Calculated properties

crystal; space group; functional; result; lab value
Na3YF6; P21; HSE06; computed band gap 8.45 eV; -
Pb2ZnO2I2; C2/m; r2SCAN+rVV10; magnetic moment per atom 0.00 μ_B/atom; -
ScNbB2; Amm2; r2SCAN; formation enthalpy -0.66 eV/atom; -
MnPdCuSn; R-3m; r2SCAN; "rms group velocity of electrons at the Fermi energy 7.64 10⁵ m/s; difference in squared plasma frequency (majority spin minus minority spin) 19.2 eV²"; -
CsYO2; P63/mmc; HSE06; average volume per atom 18.4 Å³ per atom; -
triclinic InTaOF₄; P-1; r2SCAN+rVV10; average volume per atom 16.1 Å³ per atom; -
trigonal NaSrAg₂As₂; P-3m1; r2SCAN; "mass density 5.58 g cm⁻³; ΔE vs. competing phases 54 meV/atom; cohesive energy E_c 2.97 eV/atom; N(E_F) 0.29 per eV per atom"; -
monoclinic Tl₄SiS₄; P2₁/c; r2SCAN+rVV10; magnetic moment per atom 0.00 μ_B/atom; -
hexagonal Ba₃(BO₃)(PO₄); P6₃mc; r2SCAN; "mass density 4.83 g cm⁻³; ΔE vs. competing phases 29 meV/atom; cohesive energy E_c 6.03 eV/atom"; density = 4.883 g/cm³ (hexagonal, calculated from X-ray cell)
triclinic InC₂N₃; P-1; HSE06; computed band gap 2.58 eV; -
zircon-type ScPO₄; -; HSE06; average volume per atom 10.5 Å³ per atom; volume = 10.50 Å³/atom (diffraction)
cubic perovskite CsHgF₃; Pm-3m; r2SCAN+rVV10; magnetic moment per atom 0.00 μ_B/atom; -
hexagonal LiNbB₄; P6/mmm; r2SCAN; bulk resistivity at room temperature 9.7 μΩ·cm; -
MgRh6B4; P-6m2; r2SCAN; "mass density 9.26 g cm⁻³; ΔE vs. competing phases 177 meV/atom; cohesive energy E_c 5.66 eV/atom; N(E_F) 0.60 per eV per atom"; -
tetragonal Ca₂Pd₂Pt₂As₃; I-4m2; PBEsol, Reuss's bound at 300 K; Reuss-averaged bulk modulus at 300 K (PBEsol) 107 GPa; -
Zr3TcH8; Pm-3m; r2SCAN; average volume per atom 8.5 Å³ per atom; -